Calculated properties

Zr2SSeTe2 (space group P3m1), -3% biaxial (0001) strain at constant perpendicular cell length by rVV10 (remark: without LO-TO splitting) => highest phonon wavenumber at q = 0 (without LO–TO splitting) 298 1/cm
SnTiS2Se2 (space group P3m1) by r2SCAN+rVV10 (remark: without LO-TO splitting) => highest phonon wavenumber at q = 0 (without LO–TO splitting) 351 1/cm
Ni2Ag2Zn intermetallic (space group I4/mmm) by HSE06 (remark: without LO-TO splitting) => highest phonon wavenumber at q = 0 (without LO–TO splitting) 236 1/cm
BaSrIrNiO6 (space group F-43m) by HSE06 (remark: without LO-TO splitting) => highest phonon wavenumber at q = 0 (without LO–TO splitting) 789 1/cm
blue gold (In2Au), uniaxial strain ε = +1.6% along [111] by PBEsol+SOC (remark: without LO-TO splitting) => highest phonon wavenumber at q = 0 (without LO–TO splitting) 123 1/cm
high-pressure clinoenstatite (magnesium metasilicate) (space group C2/c), biaxially strained by -2.25% in the (001) plane by r2SCAN (remark: without LO-TO splitting) => highest phonon wavenumber at q = 0 (without LO–TO splitting) 1094 1/cm [lab value: unstrained MgSiO3 (R-3): highest zone-centre phonon = 802 cm⁻¹ (powder, 293 K, Raman spectroscopy)]
ZnHg2SeTe2 (space group Imm2), P = 3 GPa by PET-OMat-S (machine-learned potential) (remark: without LO-TO splitting) => highest phonon wavenumber at q = 0 (without LO–TO splitting) 185 1/cm
Pb3SSeTe (space group P3m1) by PBEsol (remark: without LO-TO splitting) => highest phonon wavenumber at q = 0 (without LO–TO splitting) 189 1/cm
HgZn2Te3 (mercury zinc telluride) (space group P3m1) by PBEsol (remark: without LO-TO splitting) => highest phonon wavenumber at q = 0 (without LO–TO splitting) 185 1/cm
Zr4RhCu (space group Cmmm), on the lattice of Ti4RhCu by MACE-MPA-0 (machine-learned potential) (remark: without LO-TO splitting) => highest phonon wavenumber at q = 0 (without LO–TO splitting) 286 1/cm
Al2CdSiN4 (space group I-42m), P = 10 GPa by HSE06 (remark: without LO-TO splitting) => highest phonon wavenumber at q = 0 (without LO–TO splitting) 897 1/cm
CaMg2Sb2 (calcium magnesium antimonide) (space group P-3m1) by PBEsol (remark: without LO-TO splitting) => highest phonon wavenumber at q = 0 (without LO–TO splitting) 244 1/cm